Simulation summary

## trigonal InGaAlP3 (P3m1, no. 156), uniaxial [0001] strain of +0.8%
DFT (PBEsol) results
calculated band gap: 1.06 eV

## tetragonal TiCoIr2 (P4mm, no. 99)
DFT (PBE) results
calculated band gap: 0.00 eV

## In2GaP3 (I-4m2), on the lattice of In2AlP3
PBE0@PBE results
calculated band gap: 2.27 eV

## NiAs-type magnesium selenide
HSE06@PBE results
calculated band gap: 3.43 eV
measured: MgSe (zinc blende, F-43m): band gap 4.05 eV (300 K)

## TaScS2 (P-6m2)
DFT (r2SCAN) results
calculated band gap: 0.00 eV

## cubic NaLiO (F-43m, no. 216)
HSE06@PBE results
calculated band gap: 4.63 eV

## alpha-germanium monotelluride (R3m, no. 160), +1.6% biaxial (0001) strain at constant perpendicular cell length
HSE06@PBE results
calculated band gap: 0.88 eV
measured: unstrained GeTe (R3m): optical gap 0.5 eV

## rhombohedral CdGeN2 (cadmium germanium nitride) (R-3m, no. 166), fixed ZnGeN2 cell
DFT (PBEsol) results
calculated band gap: 1.31 eV

## zinc-blende gallium(III) phosphide (F-43m, no. 216)
WC results
calculated band gap: 1.51 eV
measured: band gap 2.2 eV (surface-barrier photoresponse)

## B2 ruthenium aluminide, -3% biaxial (001) strain at constant perpendicular cell length
DFT (PBEsol) results
calculated band gap: 0.00 eV
measured: unstrained RuAl (Pm-3m): band gap 0 eV (metallic, no gap)

## tetragonal ordered Ga0.5Al0.5N (P4/mmm, no. 123), uniaxial [001] strain of -1%
optB88-vdW results
calculated band gap: 0.73 eV

## rhombohedral ordered Ge0.5Si0.5C (R3m, no. 160), +2.4% biaxial (0001) strain at constant perpendicular cell length
PBE0@PBE results
calculated band gap: 1.93 eV

## tetragonal ordered InP0.5As0.5 (P-4m2, no. 115)
GW (G₀W₀@PBE) results
calculated band gap: 0.60 eV

## cubic boron arsenide, +2.25% isotropic strain within the (001) plane
GW (G₀W₀@PBEsol) results
calculated band gap: 1.28 eV
measured: unstrained BAs (zincblende, F-43m): band gap 1.82 eV

## marcasite-type ruthenium diarsenide (Pnnm, no. 58), -2.25% isotropic strain within the (100) plane
GW (G₀W₀@PBEsol) results
calculated band gap: 0.73 eV
measured: unstrained RuAs2 (Pnnm): band gap 0.69 eV (powder, temperature-dependent resistivity)

## wurtzite zinc telluride (P63mc, no. 186)
hybrid DFT (HSE06) results
calculated band gap: 2.33 eV
measured: ZnTe (P63mc): band gap 2.3 eV (nanostructure, micro-photoluminescence of single nanowires at room temperature)

## cubic zinc(II) selenide
GW (G₀W₀@PBEsol) results
calculated band gap: 2.33 eV
measured: band gap 2.6 eV (300 K)

## trigonal CaMg2Bi2 (P-3m1, no. 164), pressure: 1 GPa
GW (G₀W₀@PBEsol) results
calculated band gap: 1.14 eV

## NaYSe2 (R-3m), -2.4% biaxial strain in the (0001) plane, other dimensions held
DFT (r2SCAN) results
calculated band gap: 2.00 eV

## TiAl3-type NbGa3, -0.75% isotropic strain within the (001) plane
DFT (PBEsol) results
calculated band gap: 0.00 eV

## Ge3Si (P3m1), -4.5% biaxial strain in the (0001) plane, other dimensions held
DFT (r2SCAN) results
remark: doubtful: the gap is so narrow that the bands may be crossed or inverted
calculated band gap: 0.12 eV

## RbYS2 (R-3m)
DFT (LDA) results
calculated band gap: 2.00 eV
measured: RbYS2 (R-3m): optical gap 4.04 eV (at room temperature, from photoluminescence excitation spectra, on an Eu-doped single crystal)

## α-alane (AlH3), pressure: 3 GPa
DFT (PBE) results
calculated band gap: 2.47 eV
measured: AlH3 (R-3c) at ambient pressure: optical gap 3.72 eV (powder, UV-vis diffuse reflectance absorption edge)

## rhombohedral aluminium fluoride
DFT (PBE) results
calculated band gap: 7.44 eV
measured: band gap 11.0 eV (approximate value)

## trigonal Cs2RbI3 (P-3m1, no. 164)
DFT (LDA) results
calculated band gap: 3.67 eV

## In (I4/mmm), at 0.5 GPa
DFT (PBEsol) results
calculated band gap: 0.00 eV
measured: In (I4/mmm) at ambient pressure: band gap 0 eV (a metal, no gap)

## tetragonal ScAl2N3 (I-4m2, no. 119)
LDA (VWN) results
calculated band gap: 2.35 eV

## tetragonal KLiSe (P4/nmm, no. 129)
DFT (PBEsol) results
calculated band gap: 2.58 eV

## antifluorite rubidium sulphide, uniaxial [001] strain of +2.25%
DFT (PBEsol) results
calculated band gap: 1.98 eV

## BaFe2P2 (I4/mmm)
SCAN results
calculated band gap: 0.00 eV

## zinc-blende boron phosphide (F-43m, no. 216)
revPBE results
calculated band gap: 1.24 eV
measured: band gap 2.0 eV (zinc blende)

## AlBPSb (P3m1), at 3 GPa
DFT (r2SCAN) results
calculated band gap: 0.87 eV